* rubidium sodium magnesium arsenide RbNaMg2As2 [P4mm]: PBEsol volume 26.3 Å³/atom
* YIrPO [P4/nmm]: SevenNet-l3i5 (machine-learned potential) volume 15.6 Å³/atom
* TaAu intermetallic [Cmcm]: PET-OMat-S (machine-learned potential) volume 17.7 Å³/atom
* LaRh2Si2N [I4/mmm], biaxially strained by +3% in the (100) plane: HSE06 volume 16.1 Å³/atom
* NbRhSn intermetallic [F-43m]: MS2 volume 19.3 Å³/atom [observed: volume = 19.21 Å³/atom (diffraction)]
* Ba4SeS3I4 [C2]: PET-OMat-S (machine-learned potential) volume 39.3 Å³/atom
* LuFeNO [P4/mmm]: r2SCAN+rVV10 volume 11.7 Å³/atom
* yttrium lutetium aluminum oxide Y2LuAlO6 [R-3], biaxially strained by -2% in the (10-10) plane: r²SCAN volume 11.7 Å³/atom
* 3C-aluminum nitride, pressure: 8 GPa: PET-OMat-S (machine-learned potential) volume 10.3 Å³/atom [observed: AlN (P63mc) at ambient pressure: volume = 10.43 Å³/atom (diffraction)]
* ordered GaAs0.5Sb0.5 [Cm], uniaxial strain ∥ [100]: +3%: r2SCAN+D4 volume 25.8 Å³/atom
* vanadium indium fluoride VInF3 [Pm-3m], biaxially strained by -2% in the (111) plane: PBEsol volume 14.1 Å³/atom
* gallium nitride Ga2N [R-3m]: PET-MAD-S 1.6 (machine-learned potential) volume 12.8 Å³/atom
* CdZn2STe2 [I-4m2], -1.5% uniaxial strain along [001]: Stillinger-Weber (force field) volume 26.9 Å³/atom
* Be2Zn3CdSe3STe2 [P1]: r²SCAN volume 22.9 Å³/atom
* MgCu2SnSeTe3 [Cm]: PET-MAD-S 1.6+D3(BJ) (machine-learned potential) volume 27.9 Å³/atom
* hcp Sc [P63/mmc]: r²SCAN volume 25.0 Å³/atom [observed: volume = 24.81 Å³/atom (diffraction)]
* Ga2Al3N3P2 [R3m], pressure: 7.5 GPa: HSE06 volume 13.5 Å³/atom
* chalcopyrite cadmium tin arsenide: r²SCAN volume 28.4 Å³/atom
* yttrium scandium indium nitride YScIn2N4 [P2/m]: r²SCAN volume 12.9 Å³/atom
* cadmium zinc selenide Cd3Zn4Se7 [R3]: GAM volume 27.5 Å³/atom
* Sn2SiGeSe6 [P2_1]: rVV10 volume 28.2 Å³/atom
* Nb2RhNiCu2Al2 [P-4m2]: SG4 volume 13.8 Å³/atom
* RbK5P2 [P3m1]: PBEsol volume 35.0 Å³/atom
* lanthanum lutetium cobalt silicide LaLuCo2Si2 [Imma]: MACE-MPA-0 (machine-learned potential) (remark: doubtful: it relaxed to a cell whose proportions differ from the given one's by over 8%) volume 18.2 Å³/atom